Calculations on LuYOsAg in F-43m with GGA-PBEsol yield a bulk modulus B of 117 GPa.
With SevenNet-0 (machine-learned potential), we obtain for Ni2GeSi in P21/m a bulk modulus B of 147 GPa.
Calculations on CrSnO₄ in Cmmm, orthorhombic with GGA-PBEsol yield a bulk modulus B of 212 GPa.
Calculations on GaAl₅Sb₅As in Pm, monoclinic with SevenNet-l3i5 (machine-learned potential) yield a bulk modulus B of 48 GPa.
With PET-MAD-S 1.6 (machine-learned potential), we obtain for CaCdF₄ in Pmmn, orthorhombic a bulk modulus B of 97 GPa.
With PET-OMat-S (machine-learned potential), we obtain for Mg2SiGeN4 in Pc a bulk modulus B of 157 GPa.
With MACE-MPA-0+D3(BJ) (machine-learned potential), we obtain for Li4PCl in R-3m a bulk modulus B of 27 GPa.
Calculations on SnSi₅C₆ in P3m1, trigonal with GGA-PBEsol yield a bulk modulus B of 201 GPa.
With EAM (force field), we obtain for Fe₂PtNi₉ in P3̄m1, trigonal a bulk modulus B of 182 GPa.
With PET-OMat-S (machine-learned potential), we obtain for ordered SnSe₀.₅Te₀.₂₅S₀.₂₅ in C2/m, monoclinic a bulk modulus B of 46 GPa.
With GGA-PBEsol, we obtain for Ga₂CO in R3m, rhombohedral a bulk modulus B of 144 GPa.
Calculations on YGaIn4N6 in P-3m1 with PET-OMAD-S+D3(BJ) (machine-learned potential) yield a bulk modulus B of 182 GPa.
With SevenNet-l3i5 (machine-learned potential), we obtain for CdO in Fm3̄m, cubic a bulk modulus B of 127 GPa. When it is measured, the bulk modulus is 150 GPa (powder, high-pressure X-ray diffraction).
With MACE-MPA-0 (machine-learned potential), we obtain for Sn2Si2Ge3C in Fmm2 a bulk modulus B of 60 GPa.
With GFN1-xTB (tight binding), we obtain for Al₅InP₆ in P31m, trigonal a bulk modulus B of 70 GPa.
Calculations on Sc₄AlInN₆ in Cmmm, orthorhombic with MACE-MPA-0 (machine-learned potential) yield a bulk modulus B of 196 GPa.